DFT results

Task: estimate the HSE06+D3 result for kesterite Cu2ZnGeS4 [I-4].
Answer: net spin moment 0.00 μB per atom

Task: estimate the r2SCAN meta-GGA result for Sc2TiN3 [C2/m].
Answer: net spin moment 0.00 μB per atom

Task: estimate the r2SCAN+rVV10 result for AgZnInTe<sub>3</sub> [No. 8].
Answer: net spin moment 0.00 μB per atom

Task: estimate the r2SCAN meta-GGA result for La<sub>2</sub>Al<sub>2</sub>Ge [No. 63] (remark: the magnetic order is undecided).
Answer: net spin moment 0.11 μB per atom

Q: What does r2SCAN meta-GGA give for SnTa<sub>2</sub>Se<sub>4</sub> [No. 44]?
A: The net spin moment is 0.00 μB per atom.

Q: What does r2SCAN meta-GGA give for YMgZn4 [P6/mmm]?
A: The net spin moment is 0.00 μB per atom.

Q: What does r2SCAN meta-GGA give for Mg2Nb2O7 [C2/m]?
A: The net spin moment is 0.00 μB per atom.

Q: What does r2SCAN meta-GGA give for CuHg<sub>2</sub>InS<sub>4</sub> [No. 82]?
A: The net spin moment is 0.00 μB per atom.

Task: estimate the r2SCAN meta-GGA result for Sr2La2MgTi3O12 [P1].
Answer: net spin moment 0.00 μB per atom

Q: What does r2SCAN meta-GGA give for BaIrIn<sub>6</sub> [No. 123]?
A: The net spin moment is 0.00 μB per atom.

Q: What does PBE0 give for strontium oxide [No. 221]?
A: The net spin moment is 0.00 μB per atom.

Q: What does r2SCAN meta-GGA give for tetragonal Fe₂NdGe₂ [I4/mmm, #139] (remark: 4f moments left out)?
A: The net spin moment is 1.07 μB per atom.
As measured, it has a saturation moment per atom of 0.64 μB (in a saturating field, along c, 2 K, SQUID magnetisation at 55 kOe).

Q: What does r2SCAN meta-GGA give for TaRu2 [Pnma]?
A: The net spin moment is 0.00 μB per atom.

Q: What does r2SCAN meta-GGA give for SrGaH<sub>5</sub> [No. 62]?
A: The net spin moment is 0.00 μB per atom.

Task: estimate the r2SCAN meta-GGA result for LaTi2N2 [Immm].
Answer: net spin moment 0.00 μB per atom

Q: What does r2SCAN meta-GGA give for Sr3Fe2O5 [Immm]?
A: The net spin moment is 0.00 μB per atom.

Task: estimate the HSE06 hybrid DFT result for NaBiO2 [C2/c].
Answer: net spin moment 0.00 μB per atom

Q: What does r2SCAN+rVV10 give for Sc<sub>3</sub>SbTe<sub>2</sub> [No. 166]?
A: The net spin moment is 0.00 μB per atom.

Q: What does r2SCAN meta-GGA give for Pt<sub>3</sub>Si<sub>4</sub> [No. 12]?
A: The net spin moment is 0.00 μB per atom.

Q: What does OFR2 give for HfAu<sub>2</sub> [No. 139]?
A: The net spin moment is 0.00 μB per atom.

Task: estimate the r2SCANh result for K<sub>3</sub>Bi<sub>2</sub>(BO<sub>3</sub>)<sub>3</sub> [No. 14].
Answer: net spin moment 0.00 μB per atom

Q: What does r2SCAN meta-GGA give for stannite copper cadmium tin sulfide [No. 121]?
A: The net spin moment is 0.00 μB per atom.

Q: What does r2SCAN meta-GGA give for In<sub>3</sub>AsP<sub>2</sub> [No. 9]?
A: The net spin moment is 0.00 μB per atom.

Q: What does optB86b-vdW give for Y<sub>2</sub>ZnTe [No. 166]?
A: The net spin moment is 0.00 μB per atom.